How well do first-principles methods describe Heusler Pd2ZrSn?

Lattice constant a
- calculated, LAK: 6.716 Å
- calculated, HSE06 hybrid DFT: 6.581 Å
- calculated, r²SCAN+D3: 6.557 Å
- calculated, PBE0: 6.581 Å
- calculated, DFT-LDA: 6.492 Å
- calculated, B3LYP: 6.679 Å
- calculated, OFR2: 6.56 Å
- calculated, r2SCAN meta-GGA: 6.593 Å
- calculated, r²SCAN0: 6.559 Å
- calculated, BEEF-vdW: 6.669 Å
- calculated, vdW-DF3-opt2: 6.587 Å
- calculated, GGA-PBEsol: 6.546 Å
- calculated, GGA-PBE: 6.637 Å
- calculated, r²SCAN+rVV10: 6.568 Å
- measured: 6.561 Å (cubic MnCu2Al-type full Heusler, 300 K, powder XRD)